Computed values

- Ti4Nb2C3N3 (Pm, monoclinic), +0.8% biaxial strain parallel to (001): DFT (r2SCAN) maximum first-shell bond length around carbon 2.193 Å, out-of-plane strain normal to (001) -0.536 %
- rhombohedral Ba2BiTaO6, +2% biaxial (0001) strain at constant perpendicular cell length: DFT-LDA strain-induced change in total energy 13.02 meV per atom, average in-plane normal stress (+ tensile, − compressive) 6.472 GPa
- NaLiBi2Hf4O12 (Pm, monoclinic): MACE-MPA-0 (machine-learned potential) lowest ω_opt(Γ) (< 0 if imaginary) 39.87 cm⁻¹
- YTlBr4 (Cmmm, orthorhombic): DFT (PBEsol) hole effective mass (harmonic mean over directions) 0.582 mₑ
- In2CO (P4/mmm, tetragonal), -1% biaxial strain parallel to (001): MACE-MPA-0 (machine-learned potential) strain-induced change in total energy 1.681 meV per atom, average in-plane normal stress (+ tensile, − compressive) -2.038 GPa
- HfSn3S7Se (P3m1), at 1.5 GPa: PBE+D3(BJ) atomic volume 21.7 Å3/atom
- Hf2Zr3Ga (P-6m2): DFT-LDA (remark: doubtful: it includes the strain energy of another functional's geometry) ΔE_f -0.11 eV per atom
- SnGeO4 (Cmmm, orthorhombic), at 2.5 GPa: DFT (PBEsol) atomic volume 10.7 Å3/atom
- CaRuO3 (I4/mcm, tetragonal), keeping the SrRuO3 lattice: DFT (PBEsol) electronic DOS in a window of about ±0.2 eV centered on the Fermi energy 0.665 states/eV per atom, spin polarisation near the Fermi level -27.88 %, maximum local spin moment 1.145 μ_B
- TaWMo2N2 (P21/m, monoclinic): rev-vdW-DF2 electronic DOS in a window of about ±0.4 eV centered on the Fermi energy 0.325 states/eV per atom
- HfBr4 (P-43m): rev-vdW-DF2 calculated energy gap 3.83 eV
- Co6PtNi (P4/mmm, tetragonal): SevenNet-0 (machine-learned potential) lowest ω_opt(Γ) (< 0 if imaginary) 97.28 cm⁻¹
- CoNiAl2 (Cmmm, orthorhombic): MEAM (force field) (remark: doubtful: it relaxed to a cell whose proportions differ from the given one's by over 8%) lowest ω_opt(Γ) (< 0 if imaginary) 127.1 cm⁻¹
- Mg3Zn2CdO6 (Pm), -2.4% uniaxial strain along [010], other dimensions held: DFT (r2SCAN) average nearest-neighbor distance 1.970 Å, shortest Mg nearest-neighbour distance 1.936 Å, maximum first-shell bond length around magnesium 1.988 Å
- In3GaTe4 (Pm, monoclinic): PET-MAD-S 1.6+D3(BJ) (machine-learned potential) K_0 26 GPa
- AgCuO4 (Imma, orthorhombic): DFT-LDA (remark: doubtful: it includes the strain energy of another functional's geometry) ΔE_f -0.01 eV per atom
- Pd2MnO4 (I41/amd, tetragonal): PBE+U maximum local spin moment 4.470 μ_B
- CoPtNi2Al4 (I4/mmm, tetragonal): SevenNet-l3i5 (machine-learned potential) ΔE_f -0.72 eV per atom
- NbSe2, sheet: SevenNet-l3i5 (machine-learned potential) average in-plane Young's modulus Y_2D 52.50 N/m
- CrMoN2 (P-3m1, trigonal), P-3m1-type order, 62% pairs of dissimilar atoms: DFT (PBE) (remark: doubtful: it includes the strain energy of another functional's geometry) ΔE_f -0.61 eV per atom
- Laves phase KBi2: PBE+D3(BJ) atomic volume 35.3 Å3/atom
- W3Mo2Si10 (Fmmm), +3.6% shear strain between [100] and [001]: optB88-vdW calculated energy gap 0.00 eV
- NaBiTi2O6 (C2/m): DFT (PBEsol) length of lattice vector a 10.80 Å, lattice constant b 5.399 Å, lattice parameter c 5.628 Å, ρ 4.621 g/cc, average nearest-neighbor distance 1.936 Å, β angle of the conventional unit cell 111.9 ° [experiment: Na0.5Bi0.5TiO3 (alloy, rhombohedral perovskite, R3c): density = 6.01 g/cm³ (ceramic, X-ray density, powder XRD Rietveld)]
- RuCo5 (Amm2, orthorhombic), +3% biaxial (100) strain at constant perpendicular cell length: DFT (PBE) net magnetization 1.25 μB/atom
- In2AlGaO6 (R3, rhombohedral), at 6 GPa: DFT (PBEsol) calculated energy gap 2.30 eV
- Cd3Hg3SSe5 (P3m1, trigonal): DFT (PBEsol) ΔE_f -0.38 eV per atom
- In2AlN2As (Pm), +1.6% biaxial strain in the (010) plane: DFT (r2SCAN) electronic DOS in a window of about ±0.4 eV centered on the Fermi energy 0.132 states/eV per atom
- BaMo6S8 (R-3, rhombohedral), -0.5% biaxial strain parallel to (0001): MACE-MPA-0 (machine-learned potential) atomic volume 19.8 Å3/atom [experiment: unstrained BaMo6S8 (R-3): volume = 19.54 Å³/atom (177 K, diffraction)]
- CdHfAs2O8 (I-4m2, tetragonal), -2.4% biaxial (001) strain at constant perpendicular cell length: DFT (PBEsol) average nearest-neighbor distance 1.770 Å, shortest O nearest-neighbour distance 1.694 Å, maximum first-shell bond length around oxygen 1.700 Å
- WMoO6 (Amm2, orthorhombic), under +2.25% shear between [010] and [001]: hybrid DFT (HSE06) calculated minimum direct band gap 2.680 eV
- BaSrF2Cl2 (Imma): TPSS calculated minimum direct band gap 5.921 eV
- VGe2Sb (R3m, rhombohedral): DFT (PBE) atomic volume 20.7 Å3/atom